* InCuFe2S4 [I-42m], under biaxial strain of +0.75% in the (001) plane: SevenNet-0 (machine-learned potential) mean atomic volume 20.5 Å^3/atom
* ScMn2Al4 [I4/mmm]: PBEsol lowest optical phonon frequency at Γ (imaginary shown as negative) 156.6 cm^-1
* Mg3Pd4Hg2 [P-3m1]: MVS calculated band gap 0.00 eV
* InGa3P4 [P-4m2]: r2SCAN hole effective mass (harmonic mean over directions) 0.229 m_e
* HfTi3C2N2 [Pmmm], under biaxial strain of +1% in the (001) plane: PBEsol density of states N(E) averaged over approximately EF ± 0.2 eV 0.300 states/eV per atom, elastic strain energy 3.723 meV per atom, avg. in-plane stress (+ = tension) 5.836 GPa
* wurtzite cadmium(II) sulfide, uniaxial [1-100] strain of -0.5%: HSE06 mean atomic volume 25.5 Å^3/atom [observed: unstrained CdS (P63mc): volume = 25.12 Å³/atom (diffraction)]
* CsRbBrI [P4/mmm]: PBEsol cell length a 5.193 angstrom, unit cell dimension c 7.201 angstrom, volumetric mass density 3.636 g cm⁻³, average distance from each atom to its closest neighbor 3.601 angstrom, minimum distance from Cs to its nearest neighbors 3.601 angstrom, largest Cs–ligand distance in the first coordination shell 3.672 angstrom
* Cd2FeHgTe4 [Pmm2], +2.25% uniaxial strain along [010], other dimensions held: r2SCAN magnetic moment per atom 0.00 μB/atom
* Ta6IrRh [Pm-3]: PBEsol K0 252 GPa
* ZrMoWO8 [Cm], at 3 GPa: revTPSS mean atomic volume 13.8 Å^3/atom
* TiPd3 [Pmmn]: PBEsol (remark: doubtful: the average over energy may be far from the value at the Fermi level itself, and can even change the other way) density of states N(E) averaged over approximately EF ± 0.2 eV 0.475 states/eV per atom
* Ti4Co2AgIn4 [P2/m]: BEEF-vdW mean atomic volume 18.2 Å^3/atom
* Ba2In5Al3 [P-4m2]: mTASK (remark: doubtful) density of states N(E) averaged over approximately EF ± 0.2 eV 0.234 states/eV per atom
* LaMn2GeSi [I4mm], moments aligned ferromagnetically: WC (remark: doubtful: it includes the strain energy of another functional's geometry) formation energy -0.52 eV per atom
* Pt3Al [Pm-3m]: LAK mean atomic volume 15.1 Å^3/atom
* Pt5Ag [P4/mmm], under biaxial strain of -0.8% in the (100) plane: EAM (force field) mean atomic volume 15.1 Å^3/atom
* HfZr2CrC4 [P-1], P-1 atomic arrangement: PBEsol density of states N(E) averaged over approximately EF ± 0.4 eV 0.383 states/eV per atom, spin polarization P close to the Fermi level 43.94 %, largest local magnetic moment (spin contribution) 1.485 μB, E − E(C2/m ordering) 10.11 meV per atom
* C2F6Te [P21/m]: rev-vdW-DF2 average of the 4 shortest interatomic distances from the Te site 2.197 angstrom
* SrSnTeO6 [P312]: PBEsol static dielectric constant κ 9.3
* Ti3HfC3 [Cmcm]: BLYP density of states N(E) averaged over approximately EF ± 0.4 eV 0.423 states/eV per atom
* C6H12Cl2HgN4Se3 [P-1]: HSE06+D3 calculated direct band gap 3.325 eV
* RePd12 [Im-3]: r2SCAN (remark: without LO-TO splitting) ω_max(Γ) 227 cm^-1
* MoMnIr6 [P-6m2]: MACE-MPA-0 (machine-learned potential) (remark: not the ground state; without LO-TO splitting) ω_max(Γ) 199 cm^-1
* GaAl2S3 [C2/m]: SevenNet-0+D3(BJ) (machine-learned potential) K0 34 GPa